Simulation summary

crystal & space group & functional & remark & result & measured \\
\hline
rhombohedral GeTa₃P₆O₂₄ & R3 & PBEsol+U & - & high-frequency relative permittivity 3.47; ionic dielectric constant 6.74; optical index n 1.86; n_max − n_min 0.062; reflectance in the transparent region below the gap 0.091; αe 50.6 Å³ per formula unit & - \\
triclinic Ga₃InO₆ & P-1 & HSE06 & - & high-frequency relative permittivity 3.64; optical index n 1.91; n_max − n_min 0.055; reflectance in the transparent region below the gap 0.097; αe 12.7 Å³ per formula unit & - \\
orthorhombic SbTeO₃Cl & Pnma & r²SCAN and r²SCAN+rVV10 & has imaginary modes & high-frequency relative permittivity 4.46; optical index n 2.11; n_max − n_min 0.191; reflectance in the transparent region below the gap 0.128; αe 13.9 Å³ per formula unit; highest longitudinal-optic (LO) polar mode frequency 809 cm-1 & - \\
monoclinic V₃RhO₉ & C2/c & HSE06 & - & high-frequency relative permittivity 4.80; optical index n 2.19; n_max − n_min 0.023; reflectance in the transparent region below the gap 0.139; αe 26.2 Å³ per formula unit & - \\
scheelite-type LuLiF₄ & - & r2SCAN & - & high-frequency relative permittivity 2.28; ionic dielectric constant 5.35; optical index n 1.51; n_max − n_min 0.028; reflectance in the transparent region below the gap 0.041; αe 4.90 Å³ per formula unit & refractive index = 1.46 (single crystal, at 1000 nm, in the basal plane) \\
BaMo2O5(SeO3)2 & Cmc21 & HSE06 & - & high-frequency relative permittivity 3.49; optical index n 1.87; n_max − n_min 0.156; reflectance in the transparent region below the gap 0.092; αe 26.9 Å³ per formula unit & - \\
orthorhombic Ni₃K₂S₄ & Fddd & HSE06 & - & high-frequency relative permittivity 5.17; optical index n 2.27; n_max − n_min 0.410; reflectance in the transparent region below the gap 0.151; αe 26.1 Å³ per formula unit & - \\
monoclinic CsHSeO₄ & P2₁/c & HSE06 & - & high-frequency relative permittivity 2.38; optical index n 1.54; n_max − n_min 0.039; reflectance in the transparent region below the gap 0.045; αe 9.29 Å³ per formula unit & - \\
monoclinic AuRhS₂O₈ & C2/m & r2SCAN & has imaginary modes & high-frequency relative permittivity 4.07; optical index n 2.02; n_max − n_min 0.244; reflectance in the transparent region below the gap 0.114; αe 20.2 Å³ per formula unit; highest longitudinal-optic (LO) polar mode frequency 1212 cm-1 & - \\
tetragonal TaCrSr₂O₆ & I4/m & HSE06 & - & high-frequency relative permittivity 4.43; optical index n 2.11; n_max − n_min 0.010; reflectance in the transparent region below the gap 0.127; αe 15.6 Å³ per formula unit & - \\
zinc-blende CdSe & F-43m & r²SCAN and r²SCAN+rVV10 & - & high-frequency relative permittivity 6.53; ionic dielectric constant 3.34; optical index n 2.56; n_max − n_min 0.000; reflectance in the transparent region below the gap 0.191; αe 8.79 Å³ per formula unit & CdSe (P63mc): electronic permittivity = 6.2, size of the birefringence = 0.0195 (single crystal, at 2600 nm); CdSe (phase not stated): refractive index = 2.55 (below the gap) \\
orthorhombic BeHgTe₂ & Pna2₁ & r²SCAN and r²SCAN+rVV10 & - & high-frequency relative permittivity 9.19; ionic dielectric constant 4.44; optical index n 3.03; n_max − n_min 0.143; reflectance in the transparent region below the gap 0.254; αe 19.4 Å³ per formula unit & - \\
triclinic Cs₂PSe₅ & P-1 & HSE06 & - & high-frequency relative permittivity 4.39; optical index n 2.10; n_max − n_min 0.183; reflectance in the transparent region below the gap 0.125; αe 35.1 Å³ per formula unit & - \\
monoclinic Cd₂Mg₂TeSe₃ & C2 & r²SCAN and r²SCAN+rVV10 & - & high-frequency relative permittivity 5.41; ionic dielectric constant 2.86; optical index n 2.33; n_max − n_min 0.005; reflectance in the transparent region below the gap 0.159; αe 32.7 Å³ per formula unit & - \\
monoclinic MgCaSi₂O₆ & C2/c & HSE06 & - & high-frequency relative permittivity 2.57; optical index n 1.60; n_max − n_min 0.026; reflectance in the transparent region below the gap 0.054; αe 10.3 Å³ per formula unit & refractive index = 1.69 (diopside, single crystal, at 589 nm, mean of principal indices), size of the birefringence = 0.03 (diopside, single crystal, at 589 nm, natural mineral, gamma minus alpha) \\
hexagonal Ga₄Se₃S & P6₃mc & r²SCAN and r²SCAN+rVV10 & - & high-frequency relative permittivity 6.59; ionic dielectric constant 2.14; optical index n 2.57; n_max − n_min 0.338; reflectance in the transparent region below the gap 0.193; αe 29.6 Å³ per formula unit & Ga4Se3S (alloy, P-6m2): refractive index = 2.78 (in the basal plane, 300 K, near-normal reflectance) \\
MnSb2N4H8S4 & C2/c & r²SCAN+rVV10 and PBEsol+U & - & high-frequency relative permittivity 5.89; ionic dielectric constant 4.68; optical index n 2.43; n_max − n_min 0.299; reflectance in the transparent region below the gap 0.173; αe 36.8 Å³ per formula unit & - \\
CuCo(PO4)2 & P21/m & r²SCAN+U and HSE06 & - & high-frequency relative permittivity 4.53; ionic dielectric constant 4.55; optical index n 2.13; n_max − n_min 0.671; reflectance in the transparent region below the gap 0.130; αe 18.4 Å³ per formula unit & - \\
tetragonal CoBa₂F₆ & I4/mmm & HSE06 & - & high-frequency relative permittivity 2.46; optical index n 1.57; n_max − n_min 0.011; reflectance in the transparent region below the gap 0.049; αe 10.6 Å³ per formula unit & - \\
hexagonal CuCsCl₃ & P6₁22 & r²SCAN+rVV10 and HSE06 & - & high-frequency relative permittivity 3.14; ionic dielectric constant 3.49; optical index n 1.77; n_max − n_min 0.092; reflectance in the transparent region below the gap 0.078; αe 13.1 Å³ per formula unit & refractive index = 1.885 (powder, at 589 nm, along c, grain immersion) \\
orthorhombic NiBaF₅ & P2₁2₁2₁ & HSE06 & - & high-frequency relative permittivity 2.67; optical index n 1.63; n_max − n_min 0.035; reflectance in the transparent region below the gap 0.058; αe 8.08 Å³ per formula unit & - \\
Al3BC & P63/mmc & r2SCAN & - & high-frequency relative permittivity 10.7; ionic dielectric constant 75.7; optical index n 3.28; n_max − n_min 0.440; reflectance in the transparent region below the gap 0.283; αe 11.0 Å³ per formula unit & - \\
tetragonal FeCoCaF₆ & P4₂nm & r²SCAN+U and HSE06 & - & high-frequency relative permittivity 2.23; ionic dielectric constant 4.90; optical index n 1.49; n_max − n_min 0.021; reflectance in the transparent region below the gap 0.039; αe 8.23 Å³ per formula unit & - \\
fergusonite-type TaEuO₄ & - & HSE06 & - & high-frequency relative permittivity 4.23; optical index n 2.06; n_max − n_min 0.100; reflectance in the transparent region below the gap 0.120; αe 9.45 Å³ per formula unit & - \\
Bi2FeO(SeO3)2Cl3 & P21/m & r²SCAN+U+rVV10 and HSE06 & - & high-frequency relative permittivity 4.66; ionic dielectric constant 17.9; optical index n 2.16; n_max − n_min 0.097; reflectance in the transparent region below the gap 0.135; αe 32.7 Å³ per formula unit & - \\
cubic SnO₂ & Pa-3 & r2SCAN & - & high-frequency relative permittivity 4.77; ionic dielectric constant 16.1; optical index n 2.18; n_max − n_min 0.000; reflectance in the transparent region below the gap 0.138; αe 4.41 Å³ per formula unit & SnO2 (P42/mnm): electronic permittivity = 4.05 (average over crystal directions), refractive index = 2 (mean index); SnO2 (cassiterite, P42/mnm): size of the birefringence = 0.096 (at 589 nm, mean value, natural mineral) \\
tetragonal WHfScO₆ & P4₂nm & HSE06 & - & high-frequency relative permittivity 4.64; optical index n 2.16; n_max − n_min 0.076; reflectance in the transparent region below the gap 0.134; αe 14.1 Å³ per formula unit & - \\
hexagonal LaK₃Te₂O₉ & P6₃/mmc & r2SCAN & has imaginary modes & high-frequency relative permittivity 3.15; optical index n 1.77; n_max − n_min 0.071; reflectance in the transparent region below the gap 0.078; αe 24.1 Å³ per formula unit; highest longitudinal-optic (LO) polar mode frequency 807 cm-1 & - \\
orthorhombic perovskite CaCsI₃ & - & r²SCAN and r²SCAN+rVV10 & - & high-frequency relative permittivity 3.34; ionic dielectric constant 3.43; optical index n 1.83; n_max − n_min 0.007; reflectance in the transparent region below the gap 0.086; αe 23.3 Å³ per formula unit & - \\
kyanite-type Al₂GeO₅ & - & r2SCAN & - & high-frequency relative permittivity 3.16; ionic dielectric constant 5.46; optical index n 1.78; n_max − n_min 0.010; reflectance in the transparent region below the gap 0.078; αe 7.74 Å³ per formula unit & - \\
monoclinic AuPtTeO₆ & C2/c & HSE06 & - & high-frequency relative permittivity 6.20; optical index n 2.49; n_max − n_min 0.279; reflectance in the transparent region below the gap 0.182; αe 17.4 Å³ per formula unit & - \\
Ba3AlAs3 & Cmce & HSE06 & - & high-frequency relative permittivity 7.97; optical index n 2.82; n_max − n_min 0.127; reflectance in the transparent region below the gap 0.227; αe 37.9 Å³ per formula unit & - \\